{"compound": "TiSn2HfO8 (titanium tin hafnium oxide)", "space_group": "No. 2", "method": "DFT (PBEsol)", "remark": "without LO-TO splitting", "highest optical phonon frequency at Γ [cm⁻¹]": 764}
{"compound": "Hf3NbN4 (hafnium niobium nitride)", "space_group": "No. 166", "method": "rVV10", "computed band gap Eg [eV]": 0.0}
{"compound": "cubic BaZrO3", "space_group": "Pm-3m", "system": "started as Amm2", "method": "HSE06@PBE", "computed band gap Eg [eV]": 5.1, "measured": "band gap = 5.3 eV (cubic perovskite)"}
{"compound": "Pt2Al9 intermetallic", "space_group": "No. 14", "system": "+2.25% (001) biaxial strain, out-of-plane dimension fixed", "method": "PET-OMat-S (machine-learned potential)", "energy relative to the unstrained structure [meV atom⁻¹]": 13.33, "⟨σ∥⟩ (tension positive) [GPa]": 5.348}
{"compound": "B1 InN", "system": "(001) in-plane biaxial strain of +0.8%", "method": "PW91", "volume [Å^3/atom]": 13, "measured": "unstrained InN (P63mc): volume = 15.39 Å³/atom (diffraction)"}
{"compound": "TaTi3Si4 (tantalum titanium silicide)", "space_group": "No. 6", "method": "DFT (PBEsol)", "average distance from the Ta site to its 7 nearest neighbors [Å]": 2.630}
{"compound": "HfWV2O8", "space_group": "Cmmm", "system": "spins ferromagnetic", "method": "DFT (PBE)", "ΔHf [eV atom⁻¹]": -2.5}
{"compound": "Ba2CrOF6", "space_group": "No. 9", "method": "PBE+U", "volume [Å^3/atom]": 16}
{"compound": "ScNiF5 (scandium nickel fluoride)", "space_group": "No. 63", "method": "PBE+U", "volume [Å^3/atom]": 14}
{"compound": "Pb2SbVO6", "space_group": "No. 38", "system": "ε = +2% along [010], all other strain components zero", "method": "LAK", "computed band gap Eg [eV]": 0.0}
{"compound": "AgCuGeSe3", "space_group": "No. 8", "method": "DFT (PBEsol)", "near-Fermi-level density of states (DOS, window half-width ≈ 0.2 eV) [states/eV per atom]": 0.170}
{"compound": "GaSbSe3", "system": "ultrathin sheet", "method": "optB86b-vdW", "computed band gap Eg [eV]": 0.5}
{"compound": "HfZr2TiO8 (hafnium zirconium titanium oxide)", "space_group": "No. 121", "system": "uniaxially strained by +3% along [100]", "method": "mBJ", "computed minimum direct band gap [eV]": 4.414}
{"compound": "NbOTe", "space_group": "No. 31", "method": "DFT (PBEsol)", "volume [Å^3/atom]": 18}
{"compound": "IrCo2Ni", "space_group": "Pmm2", "method": "revPBE", "total magnetic moment per atom [μB/atom]": 1.2}
{"compound": "K2PbSnBr6", "space_group": "P4/mmm", "method": "r2SCAN+rVV10", "ΔHf [eV atom⁻¹]": -1.4}
{"compound": "Zn4Sn2SiGeN8", "space_group": "No. 1", "system": "-3% (001) biaxial strain, out-of-plane dimension fixed", "method": "DFT (PBE)", "hole conductivity effective mass (directional harmonic mean) [m_e]": 0.490, "energy relative to the unstrained structure [meV atom⁻¹]": 27.96, "⟨σ∥⟩ (tension positive) [GPa]": -12.49}
{"compound": "Sr2ZrTiO6 (strontium zirconium titanium oxide)", "space_group": "No. 87", "system": "(001) in-plane biaxial strain of +0.75%", "method": "rigid-ion Morse (force field)", "energy relative to the unstrained structure [meV atom⁻¹]": 1.190, "⟨σ∥⟩ (tension positive) [GPa]": 1.925}
{"compound": "Cd2SSe", "space_group": "No. 115", "system": "uniaxially strained by -2% along [100]", "method": "DFT (PBE)", "volume [Å^3/atom]": 28}
{"compound": "FeNi3GaAl3 intermetallic", "space_group": "No. 99", "method": "DFT-LDA", "ΔHf [eV atom⁻¹]": -0.6}
{"compound": "WMo3S6Se2", "space_group": "P3m1", "system": "+3% biaxial strain in the (0001) plane, other dimensions held", "method": "PBE+D3(BJ)", "average nearest-neighbor distance ⟨dNN⟩ [Å]": 2.446, "minimum distance from S to its nearest neighbors [Å]": 2.421, "d_max from S to its first coordination shell [Å]": 2.431}
{"compound": "MgCd2SnO4 (magnesium cadmium tin oxide)", "space_group": "No. 38", "system": "uniaxially strained by +2% along [010]", "method": "MACE-MPA-0+D3(BJ) (machine-learned potential)", "remark": "doubtful: it relaxed to a cell whose proportions differ from the given one's by over 8%", "volume [Å^3/atom]": 15}
{"compound": "GaAlNAs", "space_group": "No. 160", "system": "at the lattice parameters of GaAlNSb", "method": "r2SCAN+rVV10", "remark": "doubtful", "mean Fermi velocity ⟨vF⟩ [10⁵ m/s]": 8.414}
{"compound": "Tl6SiGeF14", "space_group": "No. 65", "system": "(100) in-plane biaxial strain of +1.2%", "method": "DFT (PBEsol)", "me* [m_e]": 0.49}
{"compound": "NaLaTi2O6 (sodium lanthanum titanium oxide)", "space_group": "No. 123", "method": "DFT (PBEsol)", "cell parameter a [Å]": 3.851, "lattice parameter c [Å]": 7.793, "mass density [g/cc]": 5.082, "average nearest-neighbor distance ⟨dNN⟩ [Å]": 2.076}
{"compound": "AgGaSeTe", "space_group": "No. 156", "method": "PBEsol+D3(BJ)", "computed band gap Eg [eV]": 0.0}
{"compound": "SnSi4CGe4", "space_group": "Cm", "system": "-0.8% biaxial strain in the (001) plane", "method": "DFT (PBEsol)", "near-Fermi-level density of states (DOS, window half-width ≈ 0.2 eV) [states/eV per atom]": 0.080, "energy relative to the unstrained structure [meV atom⁻¹]": 1.382, "⟨σ∥⟩ (tension positive) [GPa]": -1.368}
{"compound": "Sr3Zr2TiO9 (strontium zirconium titanium oxide)", "space_group": "No. 65", "system": "under +1.5% shear between [010] and [100]", "method": "AM05", "hole conductivity effective mass (directional harmonic mean) [m_e]": 1.361}
{"compound": "CuVGe2O6", "space_group": "C2/c", "method": "PBE+U", "maximum atom-resolved spin moment [μB]": 2.020}
{"compound": "face-centered cubic Pt", "method": "GFN1-xTB (tight binding)", "stiffness matrix element C11 [GPa]": 198.0, "stiffness matrix element C12 [GPa]": 191.1, "stiffness matrix element C44 [GPa]": -23.10, "measured": "C11 = 346.7 GPa (single crystal, 300 K), C12 = 251 GPa (cubic, single crystal, 298 K), C44 = 76.5 GPa (single crystal, 300 K)"}
{"compound": "LiOsO3 (lithium osmium oxide)", "space_group": "No. 167", "system": "(10-10) in-plane biaxial strain of -1.5%", "method": "DFT (PBEsol)", "lattice parameter c [Å]": 12.82, "mass density [g/cc]": 8.485, "average nearest-neighbor distance ⟨dNN⟩ [Å]": 1.897, "minimum distance from Li to its nearest neighbors [Å]": 1.883, "d_max from Li to its first coordination shell [Å]": 1.894, "εzz (z normal to the (10-10) plane) [%]": 1.408, "measured": "unstrained LiOsO3 (centrosymmetric R-3c): a = 5.07, c = 13.224 Å (300 K, neutron diffraction)"}
{"compound": "ZrSiC2", "space_group": "P3m1", "method": "DFT (PBEsol)", "hole conductivity effective mass (directional harmonic mean) [m_e]": 0.624}